Formula; experiment; Functional; Volume [Å³/atom]
rocksalt silver chloride; volume = 21.33 Å³/atom (diffraction); HSE06; 22.0